When Cs4MgCdPb2 (space group C2/m) is calculated with r2SCAN (remark: doubtful), the hole eff. mass (directional harmonic avg.) is 0.853 m0. When Pd3Ag2Cu2 (space group C2/m) is calculated with PET-OMat-S (machine-learned potential), the VRH shear modulus G is 38.63 GPa, the Hill Young's modulus EH is 105.6 GPa, the Voigt-Reuss-Hill Poisson ratio ν_VRH is 0.367, the polycrystalline longitudinal sound velocity is 4.197 km/s, the speed of sound (shear waves, polycrystal) is 1.923 km/s and the θD from the mean sound velocity is 261.4 K. When Ag2InAsS4 (space group Aem2) is calculated with AM05 (remark: doubtful: it includes the strain energy of another functional's geometry), the formation energy per atom is -0.2 eV per atom. When LaZrAgN (space group Cmcm) is calculated with SevenNet-l3i5 (machine-learned potential), the formation energy per atom is -0.9 eV per atom. We ran PET-OMat-S (machine-learned potential) on perovskite SrBiO3 and found that its mean atomic volume is 16 Å³ per atom. Measurements on it find a volume of 15.38 Å³/atom (diffraction). When LiSrHfNbO6 (space group F-43m) is calculated with r2SCAN (remark: doubtful), the hole eff. mass (directional harmonic avg.) is 1.470 m0. We ran r²SCAN+rVV10 on InB2N3 (space group P63/m) (P = 2 GPa) and found that its relative volume variation is -3.906 %. When K2Sn4SeS7 (space group P1) (+3% biaxial strain in (010), no Poisson relaxation) is calculated with HSE06, the mean NN distance is 2.529 Å, the minimum first-shell distance around K is 3.263 Å and the maximum distance from K to its first-shell neighbors is 4.129 Å.